Computed values

HSE06@PBE gives a sheet of C2 Nb1 Sb1 (uniaxial strain of -1.2% in the sheet plane, transverse to the shortest primitive vector) a calculated lowest direct band-gap energy E_dir of 2.243 eV.
MS2 gives zinc-blende SnC [F-43m] a calculated lowest direct band-gap energy E_dir of 0.710 eV.
PBE+D3(BJ) predicts that trigonal Hf1 S1 Se1 [#156] has a calculated lowest direct band-gap energy E_dir of 1.566 eV.
GW (G0W0@LDA) gives trigonal Hf1 S4 Sn1 [#164] a calculated lowest direct band-gap energy E_dir of 2.515 eV.
rev-vdW-DF2 predicts that orthorhombic ordered W₀.₂₅Mo₀.₇₅Te₂ [#25] has a calculated lowest direct band-gap energy E_dir of 0.809 eV.
HSE06 gives matlockite (PbFCl) a calculated lowest direct band-gap energy E_dir of 4.644 eV. Experimentally, it has a band gap of 5.2 eV (single crystal, reflection spectroscopy).
GW (G0W0@PBEsol) gives monoclinic Al1 B3 N4 [#6] (ε_[100] = +1%, uniaxial) a calculated lowest direct band-gap energy E_dir of 4.841 eV.
PBE predicts that trigonal Hf1 S1 Se3 Sn1 [#156] has a calculated lowest direct band-gap energy E_dir of 0.972 eV.